First-principles data

Task: estimate the DFT (PBEsol) result for monoclinic AlGa₆InN₈ in Pm, #6.
Answer: lattice constant a 5.225 Å, lattice constant b 3.210 Å, lattice constant c 11.18 Å, density 5.954 g/cm³, mean distance to the nearest neighbour 1.941 Å and β of the conventional cell 90.12 °

Measurements on K3Sb (P63/mmc) find a = 6.037, c = 10.716 Å (hexagonal) and a density of 2.35 g/cm³ (hexagonal, calculated density).
Q: What does DFT (PBE) give for K3Sb in P63/mmc?
A: The lattice constant a is 6.108 Å, the lattice constant c is 10.84 Å, the density is 2.266 g/cm³ and the mean distance to the nearest neighbour is 3.558 Å.

Task: estimate the DFT (PBE) result for tetragonal FeErC₄ in I4/mmm, #139.
Answer: lattice constant a 7.200 Å and lattice constant c 8.421 Å

Task: estimate the DFT (PBEsol) result for HfSnO4 in Cmmm (-2.25% biaxial strain in the (001) plane).
Answer: lattice constant a 6.621 Å, lattice constant b 6.671 Å, lattice constant c 3.246 Å, density 8.365 g/cm³, mean distance to the nearest neighbour 2.036 Å and shortest distance from O to its first shell of neighbours 2.031 Å

Experimentally, GaTlSe2 (I4/mcm) has a = 8.053, c = 6.417 Å and a density of 6.72 g/cm³ (TlSe type, high-pressure form II, directly measured density).
Q: What does DFT (r2SCAN) give for tetragonal GaTlSe₂ in I4/mcm, #140?
A: The lattice constant a is 8.131 Å, the lattice constant c is 6.456 Å, the density is 6.724 g/cm³ and the mean distance to the nearest neighbour is 2.637 Å.

Task: estimate the PBE+D3(BJ) result for Janus SnSSe in P3m1.
Answer: lattice constant a 3.754 Å, lattice constant c 5.909 Å, density 5.289 g/cm³, mean distance to the nearest neighbour 2.643 Å, shortest distance from Se to its first shell of neighbours 2.699 Å and longest distance from Se to its first shell of neighbours 2.699 Å

Q: What does DFT (r2SCAN) give for hexagonal AlCuAg₂ in P6̄m2, #187 (at p = 4 GPa)?
A: The lattice constant a is 2.817 Å, the lattice constant c is 17.33 Å, the density is 8.543 g/cm³ and the mean distance to the nearest neighbour is 2.641 Å.

Task: estimate the DFT (PBE) result for EuPdPtAs2 in P4/nmm.
Answer: lattice constant a 4.488 Å, lattice constant c 9.888 Å, density 10.06 g/cm³, mean distance to the nearest neighbour 2.674 Å, shortest distance from Pd to its first shell of neighbours 2.460 Å and longest distance from Pd to its first shell of neighbours 2.551 Å

Q: What does rev-vdW-DF2 give for GaB3N2P2 in Cm?
A: The lattice constant a is 11.41 Å, the lattice constant b is 3.057 Å, the lattice constant c is 5.334 Å, the density is 3.872 g/cm³, the mean distance to the nearest neighbour is 1.756 Å and the β of the conventional cell is 117.7 °.

Q: What does DFT (PBEsol) give for hexagonal BiGaRu₃Y in P6̄m2, #187?
A: The lattice constant a is 5.618 Å, the lattice constant c is 4.058 Å, the density is 10.04 g/cm³ and the mean distance to the nearest neighbour is 2.676 Å.

Q: What does PBE+U give for hexagonal V₂Sr₂Ba₂O₉ in P6₃/m, #176?
A: The lattice constant a is 5.834 Å and the lattice constant c is 16.51 Å.

When LaAs (Fm-3m) is measured, a = 6.137 Å (NaCl type).
Task: estimate the DFT (PBE) result for rock-salt LaAs.
Answer: lattice constant a 6.195 Å, density 5.973 g/cm³, mean distance to the nearest neighbour 3.098 Å and shortest distance from La to another atom 3.098 Å

Task: estimate the DFT (r2SCAN) result for hexagonal SnIn₂CdO₆ in P6̄m2, #187.
Answer: lattice constant a 3.570 Å, lattice constant c 12.55 Å, density 6.673 g/cm³ and mean distance to the nearest neighbour 2.075 Å

Task: estimate the DFT (PBE) result for hexagonal WZrO₂ in P6̄, #174 (at p = 2 GPa).
Answer: lattice constant a 4.933 Å, lattice constant c 6.829 Å, density 10.63 g/cm³, mean distance to the nearest neighbour 2.160 Å, shortest distance from W to its first shell of neighbours 2.226 Å and longest distance from W to its first shell of neighbours 2.277 Å

Q: What does PBE+U give for orthorhombic Cu₈GdAs₂P₃ in Pmmn, #59?
A: The lattice constant a is 3.840 Å, the lattice constant b is 10.83 Å and the lattice constant c is 10.25 Å.

Experiment gives SbSI (Pnma) a = 8.49, b = 4.16, c = 10.1 Å (diffraction, on the paper's own axes) and a density of 5.33 g/cm³ (308 K, X-ray).
Task: estimate the r2SCAN+D3(BJ) result for paraelectric SbSI.
Answer: lattice constant a 8.644 Å, lattice constant b 4.080 Å, lattice constant c 10.25 Å, density 5.159 g/cm³, mean distance to the nearest neighbour 2.687 Å and shortest distance from S to its first shell of neighbours 2.478 Å

In experiments on unstrained TlZr2C (Cr2AlC type (H-phase), P63/mmc), a = 3.36, c = 14.79 Å. In experiments on unstrained TlZr2C (M2AX (211 MAX phase), P63/mmc), the density is 9.17 g/cm³ (theoretical density from lattice parameters).
Task: estimate the DFT (PBEsol) result for TlZr₂C MAX phase (+1.5% equibiaxial strain in (112̄0)).
Answer: lattice constant a 3.372 Å, lattice constant c 15.09 Å, density 9.014 g/cm³, mean distance to the nearest neighbour 2.512 Å, shortest distance from C to its first shell of neighbours 2.284 Å and longest distance from C to its first shell of neighbours 2.308 Å

Task: estimate the DFT (PBE) result for TaNbNi6 in Pmm2 (+0.75% biaxial strain in the (100) plane).
Answer: lattice constant a 4.227 Å, lattice constant b 5.152 Å, lattice constant c 4.586 Å, density 10.41 g/cm³, mean distance to the nearest neighbour 2.553 Å and shortest distance from Ta to its first shell of neighbours 2.580 Å

In the lab, HfO2 (tetragonal, P42/nmc) at ambient pressure shows a density of 10 g/cm³.
Task: estimate the DFT (PBE) result for HfO2 in P42/nmc (at 20 GPa).
Answer: lattice constant a 3.506 Å, lattice constant c 5.011 Å, density 11.35 g/cm³, mean distance to the nearest neighbour 2.059 Å, shortest distance from O to its first shell of neighbours 2.059 Å and longest distance from O to its first shell of neighbours 2.059 Å

Q: What does DFT (PBEsol) give for orthorhombic Nb₂HfPb₃O₉ in Cmmm, #65 (at p = 6 GPa)?
A: The lattice constant a is 5.743 Å, the lattice constant b is 16.95 Å, the lattice constant c is 4.021 Å, the density is 9.587 g/cm³, the mean distance to the nearest neighbour is 2.162 Å and the mean distance from the Nb site to its 6 nearest neighbours is 2.000 Å.

Task: estimate the rev-vdW-DF2 result for orthorhombic Pb₂AsI in Amm2, #38 (at p = 2 GPa).
Answer: lattice constant a 4.515 Å, lattice constant b 4.436 Å, lattice constant c 12.34 Å, density 8.284 g/cm³, mean distance to the nearest neighbour 2.934 Å and shortest distance from Pb to its first shell of neighbours 2.687 Å

Task: estimate the DFT (PBE) result for rhombohedral NbTaLi₂O₆ in R3, #146 (+1.2% equibiaxial strain in (0001)).
Answer: lattice constant a 5.313 Å, lattice constant c 14.41 Å, density 5.427 g/cm³, mean distance to the nearest neighbour 1.972 Å, shortest distance from Li to its first shell of neighbours 2.173 Å and longest distance from Li to its first shell of neighbours 2.353 Å

Q: What does PBE+D3(BJ) give for hexagonal VNbSe₂Te₂ in P6̄m2, #187 (at p = 3 GPa)?
A: The lattice constant a is 3.368 Å, the lattice constant c is 12.73 Å, the density is 7.393 g/cm³ and the mean distance to the nearest neighbour is 2.626 Å.

As measured, unstrained Fe2Ti (MgZn2 type (C14), P63/mmc) has a = 4.76, c = 7.831 Å (X-ray diffraction).
Q: What does DFT (LDA) give for C14 Laves phase Fe₂Ti (-2.4% equibiaxial strain in (0001))?
A: The lattice constant a is 4.477 Å, the lattice constant c is 7.708 Å, the density is 7.922 g/cm³, the mean distance to the nearest neighbour is 2.360 Å, the shortest distance from Ti to its first shell of neighbours is 2.637 Å and the longest distance from Ti to its first shell of neighbours is 2.814 Å.